Computed values

r2SCAN meta-GGA run on perovskite NdRhO3 [Pnma] finished: average volume per atom = 12.2 Å^3/atom [measured: volume = 12.01 Å³/atom (294 K, diffraction)]